{"compound": "CuPt-ordered InP₀.₅As₀.₅(11-20) surface", "system": "d_slab = 8.5 Å", "method": "PW91", "E_vac − E_CBM [eV]": 4.05}
{"compound": "wurtzite CdS", "space_group": "P63mc", "system": "(10-10) surface, 14.6 Å film", "method": "r²SCAN", "E_vac − E_CBM [eV]": 4.45, "experiment": "CdS (P63mc): electron affinity 4.5 eV (n-type)"}
{"compound": "Mo₃SSe₄Te", "space_group": "Cm", "system": "2D sheet, 2L", "method": "r2SCAN+rVV10", "remark": "doubtful", "E_vac − E_CBM [eV]": 4.54}
{"compound": "beta-gallium oxide(100) surface", "system": "d_slab = 6.1 Å", "method": "PBE+D3", "E_vac − E_CBM [eV]": 5.01, "experiment": "electron affinity 4 eV (single crystal, (100) face, photoemission spectroscopy)"}
{"compound": "Mg2HgZnSe4", "space_group": "Cm", "system": "(010) surface, 6.3 Å film", "method": "GGA-PBEsol", "E_vac − E_CBM [eV]": 3.90}
{"compound": "BiSbTe₃", "space_group": "R3m", "system": "2D sheet, 3L", "method": "PBE+D3(BJ)", "remark": "doubtful", "E_vac − E_CBM [eV]": 4.45}
{"compound": "2H-zinc sulfide(11-20) surface", "system": "d_slab = 3.8 Å", "method": "DFT-LDA", "E_vac − E_CBM [eV]": 3.59, "experiment": "ZnS (phase not stated): electron affinity 3.9 eV (300 K)"}
{"compound": "tetragonal hafnium oxide(100) surface", "system": "d_slab = 9.0 Å", "method": "RPBE", "E_vac − E_CBM [eV]": 1.81, "experiment": "HfO2 (phase not stated): electron affinity 2.7 eV"}
{"compound": "ordered In₀.₂₅Ga₀.₇₅As₀.₇₅Sb₀.₂₅(010) surface", "space_group": "Cm", "system": "d_slab = 4.2 Å", "method": "WC", "E_vac − E_CBM [eV]": 3.71}
{"compound": "HAlO₂", "system": "neutral O vacancy (3-fold site) in a sheet, 32-site supercell", "method": "GGA-PBEsol", "remark": "doubtful", "E_vac − E_CBM [eV]": 1.41}
{"compound": "zinc-blende aluminum nitride(110) surface", "system": "d_slab = 15.5 Å", "method": "LAK", "E_vac − E_CBM [eV]": 2.55, "experiment": "AlN (wurtzite, P63mc): electron affinity 1.9 eV (298 K)"}
{"compound": "Hf4S3Se5", "space_group": "Cm", "system": "sheet, 1 layer", "method": "optB88-vdW", "remark": "doubtful", "E_vac − E_CBM [eV]": 5.16}
{"compound": "Ga₃Se₂S", "system": "2D sheet", "method": "GGA-PBE", "E_vac − E_CBM [eV]": 3.99}
{"compound": "HfTiO4", "space_group": "Pmn21", "system": "(100) surface, 7.8 Å film", "method": "TPSS", "E_vac − E_CBM [eV]": 3.34}
{"compound": "LaSO(110) surface", "space_group": "Cmce", "system": "d_slab = 10.9 Å", "method": "GGA-PBE", "E_vac − E_CBM [eV]": 1.90}
{"compound": "rock-salt lead telluride(110) surface", "system": "d_slab = 18.2 Å", "method": "GGA-PBEsol", "E_vac − E_CBM [eV]": 4.10, "experiment": "PbTe (cubic, Fm-3m): electron affinity 4.6 eV (298 K)"}
{"compound": "HfZrO4", "space_group": "Pc", "system": "(010) surface, 5.0 Å film", "method": "PBE+rVV10L", "E_vac − E_CBM [eV]": 3.80}
{"compound": "In2GaAl2As5", "space_group": "R3m", "system": "(11-20) surface, 8.3 Å film", "method": "r²SCAN", "E_vac − E_CBM [eV]": 3.89}
{"compound": "GaAl₂As₂P(010) surface", "space_group": "Cm", "system": "d_slab = 10.0 Å", "method": "AM05", "E_vac − E_CBM [eV]": 4.40}
{"compound": "ordered Ge₀.₇₅Si₀.₂₅(10-10) surface", "space_group": "P6₃mc", "system": "10.3 Å thick hydrogen-passivated film", "method": "HSE06@PBE", "E_vac − E_CBM [eV]": 3.34}
{"compound": "LiAgCl2", "space_group": "R3m", "system": "(11-20) surface, 6.0 Å film", "method": "r²SCAN", "E_vac − E_CBM [eV]": 3.29}
{"compound": "HfPtS₄", "space_group": "C2/m", "system": "2D sheet, layer count 1", "method": "rev-vdW-DF2", "E_vac − E_CBM [eV]": 5.39}
{"compound": "GeSi₂N₄(010) surface", "space_group": "P2₁/m", "system": "d_slab = 5.9 Å", "method": "rev-vdW-DF2", "E_vac − E_CBM [eV]": 4.77}
{"compound": "Na2S", "space_group": "Fm-3m", "system": "(110) surface, 11.3 Å film", "method": "DFT-LDA", "E_vac − E_CBM [eV]": 2.63}